First-principles data

Crystal  Symmetry  System  measured  Functional  Calculated electronic band gap [eV]
SrCa4CdSe6  C2/m, No. 12  biaxial ε∥ = -1.2%, (010) plane  -  DFT-HSE06  2.93
PbCd3S2Te2  P3m1, No. 156  lattice parameters set to HgCd3S2Te2 values  -  DFT-HSE06  1.23
ordered Hf0.5Zr0.5SeTe  C2/m, No. 12  -  -  MS-PBEl  0.00
dimagnesium silicide (Mg2Si)  P4/nmm, No. 129  -  Mg2Si (cubic, Fm-3m): band gap 0.77 eV  HSE12s  0.00
Na2TlNbO4  I-42m, No. 121  (001) plane strained biaxially by -3%, remaining dimensions unchanged  -  DFT-HSE06  4.42
MgO  Fm-3m  +3% shear strain between [001] and [110]  unstrained MgO (rocksalt, Fm-3m): band gap 7.5 eV (direct)  DFT-HSE06  6.42
BaHfBi2O8  C2/m, No. 12  -  -  HISS  2.77
H4MgCdO4  P1  -  -  DD-r²SCANH  6.40
CrB-type niobium monoboride  Cmcm, No. 63  biaxial ε∥ = -1.6%, (001) plane  unstrained NbB (Cmcm): band gap 0 eV (a metal, no gap)  r²SCAN+D3(BJ)  0.00
half-Heusler NbRuSb  -  biaxial ε∥ = -1.2%, (001) plane  -  v2-sregTM  0.39
Rb2PdSe2  Immm, No. 71  lattice parameters set to Cs2PdSe2 values  -  evGW0@r²SCAN  2.48
Mg4Nb2O9  P63/m, No. 176  -  -  DSH  7.07
BeCdSe2  Cm, No. 8  -  -  TASK  2.93
Sr6S5Se  C2/m, No. 12  biaxial ε∥ = +1.5%, (001) plane  -  DFT-HSE06  3.34
BaSbO3  R-3, No. 148  lattice parameters set to BaBiO3 values  unstrained BaSbO3 (breathing-distorted cubic perovskite, Fm-3m): smallest direct gap 2.54 eV (powder, 300 K, diffuse reflectance spectroscopy)  QSGW  2.37
AcZn2VN4  I-42m, No. 121  [001] axis strained uniaxially by -2%  -  DFT-PBEsol  1.12
Ca2S3O3  C2  -  -  DFT (LDA)  0.98
Cs2AuCdI  P4/nmm, No. 129  P = 2 GPa  -  HSEsol+SOC  0.00
FeScF6  R-3, No. 148  lattice parameters set to FeAuF6 values  -  GW (G₀W₀@HSE06)  8.75
HfSn2PtS8  C2/m  -3% biaxial strain in the (100) plane  -  DFT-HSE06  1.49
MnInCd  Pmmm, No. 47  -  -  DFT-HSE06  0.00
Ga2Al3PN4  R3m, No. 160  -  -  DFT-PBEsol  0.00
hexagonal gallium monosulfide  -  [11-20] axis strained uniaxially by +1%  unstrained GaS (P63/mmc): band gap 2.5 eV  DD-PBE0  2.52
HfSiO4  I41/amd  +2% biaxial strain in the (110) plane, other dimensions held  unstrained HfSiO4 (amorphous): band gap 6.0 eV  DFT (LDA)  5.17